formula & space group & case & functional & remark & result & observed \\
\hline
Mg2SiO4 & Cmc21 & Pd substituting for Si, 25% Pd & HSE06 & - & theoretical maximum gap around the Fermi energy 2.935 eV; theoretical energy gap between occupied and unoccupied states 2.935 eV & undoped Mg2SiO4 (forsterite, Pnma): band gap 8.4 eV (single crystal) \\
Pb4SSeTe2 & P2/m & neutral S-on-Te antisite (site 2 of 2), 32-atom cell & GW (G₀W₀@PBEsol) & - & theoretical maximum gap around the Fermi energy 0.757 eV; theoretical energy gap between occupied and unoccupied states 0.757 eV & - \\
SrZnF$_{4}$ & C2/c, #15 & point defect Lu$_{Sr}$, 1/4 substitution & RS-DDH & doubtful: the run may have ended in a false, metastable or unconverged electronic or spin state & theoretical maximum gap around the Fermi energy 6.736 eV; theoretical energy gap between occupied and unoccupied states 0.000 eV; total spin magnetic moment of the cell 0.500 Bohr magnetons; maximum site-projected spin moment 0.208 Bohr magnetons & - \\
In2Ta2CO7 & P1 & far pair & optPBE-vdW & - & theoretical maximum gap around the Fermi energy 0.837 eV; theoretical energy gap between occupied and unoccupied states 0.506 eV & - \\
Ca$_{3}$SnF$_{2}$ & Cmcm, #63 & - & HSE06 & - & theoretical maximum gap around the Fermi energy 1.455 eV; theoretical energy gap between occupied and unoccupied states 1.455 eV & - \\
silver thioarsenate & Pmn2$_{1}$, #31 & point defect Ta$_{Ag}$ (site 2 of 2), 1/12 substitution & LDA & - & theoretical maximum gap around the Fermi energy 0.642 eV; theoretical energy gap between occupied and unoccupied states 0.141 eV & - \\
YZnGeN$_{3}$ & Cc, #9 & - & DD-r2SCANH & - & theoretical maximum gap around the Fermi energy 4.008 eV; theoretical energy gap between occupied and unoccupied states 4.008 eV & - \\
wurtz-stannite AgCd$_{2}$GaS$_{4}$ & - & point defect Ni$_{Ga}$, 1/4 substitution & PBE0 & - & theoretical maximum gap around the Fermi energy 1.902 eV; theoretical energy gap between occupied and unoccupied states 1.902 eV; total spin magnetic moment of the cell 3 Bohr magnetons; maximum site-projected spin moment 1.714 Bohr magnetons & undoped AgCd2GaS4 (orthorhombic, Pmn21): optical gap 2.15 eV (300 K) \\
SnSi$_{5}$ & P1, #1 & point defect Ga$_{Si}$ (site 8 of 10), 1/30 substitution & HSE06 & doubtful: the k-mesh, or the interpolation on it, may be too coarse & theoretical maximum gap around the Fermi energy 0.623 eV & - \\
Na$_{5}$LaW$_{4}$O$_{16}$ & I4$_{1}$/a, #88 & point defect Mg$_{Na}$ (6-fold site), 1/10 substitution & HSEsol & - & theoretical maximum gap around the Fermi energy 4.040 eV; theoretical energy gap between occupied and unoccupied states 1.638 eV; total spin magnetic moment of the cell 1 Bohr magnetons; maximum site-projected spin moment 0.405 Bohr magnetons & - \\
ordered In$_{0.5}$Ga$_{0.125}$Al$_{0.375}$N & Pm, #6 & point defect Cd$_{In}$ (site 2 of 4), 1/8 substitution & r²SCAN & - & theoretical maximum gap around the Fermi energy 1.308 eV; theoretical energy gap between occupied and unoccupied states 0.000 eV & - \\
α-strontium metatantalate & - & point defect Br$_{O}$ (site 2 of 4), 1/24 substitution & HSE06 & doubtful: the k-mesh, or the interpolation on it, may be too coarse & theoretical maximum gap around the Fermi energy 3.706 eV; theoretical energy gap between occupied and unoccupied states 0.296 eV & undoped SrTa2O6 (Pnma): band gap 4.4 eV (powder, diffuse-reflection absorption spectroscopy) \\
ordered Cd$_{0.5}$Hg$_{0.5}$Te & P3$_{1}$21, #152 & point defect Sb$_{Hg}$, 1/9 substitution & r2SCAN+D3(BJ) & - & theoretical maximum gap around the Fermi energy 0.683 eV; theoretical energy gap between occupied and unoccupied states 0.000 eV & - \\
Pb$_{4}$Sn$_{3}$Se$_{2}$Te$_{5}$ & Cm, #8 & - & HSE06 & - & theoretical maximum gap around the Fermi energy 0.453 eV; theoretical energy gap between occupied and unoccupied states 0.453 eV & - \\
Y$_{3}$VO$_{7}$ & C222$_{1}$, #20 & point defect v$_{Y}^{0}$ (6-fold site), supercell of 44 atoms & HSE06 & - & theoretical maximum gap around the Fermi energy 2.161 eV; theoretical energy gap between occupied and unoccupied states 2.161 eV; total spin magnetic moment of the cell 3 Bohr magnetons; maximum site-projected spin moment 0.784 Bohr magnetons & - \\
cubic perovskite barium zirconate & - & point defect P$_{O}$, 16.7% P-doped & HSE06 & - & theoretical maximum gap around the Fermi energy 1.409 eV; theoretical energy gap between occupied and unoccupied states 0.000 eV & undoped BaZrO3 (cubic perovskite, Pm-3m): band gap 5.3 eV \\
BaVO$_{3}$Cl & Pnma, #62 & point defect I$_{Cl}$, 1/8 substitution & DSH & - & theoretical maximum gap around the Fermi energy 4.233 eV; theoretical energy gap between occupied and unoccupied states 4.233 eV & - \\
GaSi$_{3}$C$_{3}$N & Pm, #6 & - & HSE12 & - & theoretical maximum gap around the Fermi energy 3.980 eV; theoretical energy gap between occupied and unoccupied states 3.980 eV & - \\
ordered In$_{0.4}$Al$_{0.6}$N & R3m, #160 & point defect V$_{N}^{0}$ (site 4 of 5), supercell of 40 atoms & HSE06 & doubtful & theoretical maximum gap around the Fermi energy 1.777 eV; total spin magnetic moment of the cell 1 Bohr magnetons & - \\
Ba2BiTaO6 & R-3 & Cd substituting for Bi, 1 in 7 & HSE06 & - & theoretical maximum gap around the Fermi energy 3.768 eV; theoretical energy gap between occupied and unoccupied states 0.000 eV & Ba2BiTaO6 (R-3): band gap 3.2 eV (film, 40 nm, optical absorption) \\
Mg$_{3}$Zn$_{4}$O$_{7}$ & R3, #146 & - & RS-DDH & - & theoretical maximum gap around the Fermi energy 4.210 eV; theoretical energy gap between occupied and unoccupied states 4.210 eV & - \\
NdH2O2Cl & P2_1/m, monoclinic & - & HSE06 & - & theoretical maximum gap around the Fermi energy 5.479 eV; theoretical energy gap between occupied and unoccupied states 5.479 eV; maximum site-projected spin moment 2.905 Bohr magnetons & - \\
elpasolite Cs2NaBiF6 & Fm-3m, No. 225 & - & HSEsol & - & theoretical maximum gap around the Fermi energy 6.355 eV; theoretical energy gap between occupied and unoccupied states 6.355 eV & - \\
ordered Rb$_{0.5}$K$_{0.5}$ScS$_{2}$ & P$\bar{6}$m2, #187 & point defect Ca$_{Sc}$, 1/8 substitution & rev-vdW-DF2 & - & theoretical maximum gap around the Fermi energy 1.583 eV; theoretical energy gap between occupied and unoccupied states 0.000 eV & - \\
sodium hexafluorozirconate & P$\bar{3}$1m, #162 & point defect Zr$_{i}^{0}$, supercell of 27 atoms & DD-r2SCANH & - & theoretical maximum gap around the Fermi energy 6.817 eV; theoretical energy gap between occupied and unoccupied states 4.072 eV; total spin magnetic moment of the cell 2 Bohr magnetons; maximum site-projected spin moment 0.380 Bohr magnetons & - \\
K2LiSb & Cmcm & - & HISS & - & theoretical maximum gap around the Fermi energy 1.590 eV; theoretical energy gap between occupied and unoccupied states 1.590 eV & - \\
K2NaRhH6 & P-3m1 & - & DD-RSH-CAM & - & theoretical maximum gap around the Fermi energy 6.301 eV; theoretical energy gap between occupied and unoccupied states 6.301 eV & - \\
BeZnTe$_{2}$ & P$\bar{4}$m2, #115 & - & PBEsol+D3(BJ) & - & theoretical maximum gap around the Fermi energy 1.665 eV; theoretical energy gap between occupied and unoccupied states 1.665 eV & - \\
ordered HfSn$_{0.5}$Ge$_{0.5}$O$_{4}$ & Cmm2, #35 & - & TASK & - & theoretical maximum gap around the Fermi energy 4.305 eV; theoretical energy gap between occupied and unoccupied states 4.305 eV & - \\
SbAuF6 & P-1 & H substituting for F (site 2 of 3), 1 in 24 & HSE06 & - & theoretical maximum gap around the Fermi energy 3.415 eV; theoretical energy gap between occupied and unoccupied states 3.415 eV & - \\
TaVO$_{5}$ & Pnma, #62 & point defect Ru$_{V}$, 1/4 substitution & GW (G₀W₀@r2SCAN) & doubtful & theoretical maximum gap around the Fermi energy 1.097 eV & - \\
RaMn2O3 & C2/m & neutral O interstitial, 36-atom cell & DD-PBE0 & - & theoretical maximum gap around the Fermi energy 1.930 eV; theoretical energy gap between occupied and unoccupied states 1.930 eV; total spin magnetic moment of the cell 0.000 Bohr magnetons; maximum site-projected spin moment 4.215 Bohr magnetons & - \\